Simulation summary

Compound	Symmetry	System	Functional	Volume [Å³ per atom]	experiment
AgAuCaSr	Amm2	-	r2SCAN	28	-
ScY3Ge4	Cm	-	r2SCAN	22	-
AlInGa2N2As2	Pm	-	rMS-RPBEl	18	-
Ti2CGe MAX phase	P63/mmc	-	MS-PBEl	13	-
Pd2LaSr	P4/mmm	-	WC	24	-
AlGaCaTe4	P4/nbm	-	PBEsol	30	-
RhZrMg	P4/nmm	-	AM05	18	-
SnCdBa	P63mc	-	vdW-DF-cx	31	-
BaSiCl4F2	I4/mmm	-	LDA	28	-
Cu3RhTi4	P4mm	-	PBEsol	14	-
Al2CuLiO4	R-3m	(1+1) SL	SOGGA	10	-
Zn4AlGa3O10	Fmm2	-	MACE-MPA-0 (machine-learned potential)	11	-
Ru2ScP2	I4/mmm	-	rSCAN	15	-
ordered Ba0.5Sr0.5Te	R3m	-	PET-MAD-S 1.6 (machine-learned potential)	41	-
Zr4CN	Cmmm	biaxial ε_∥ = -2%, (010) plane	r2SCAN	16	-
chalcopyrite ZnSnAs2	I-42d	-	HSE06	26	volume = 25.04 Å³/atom (diffraction)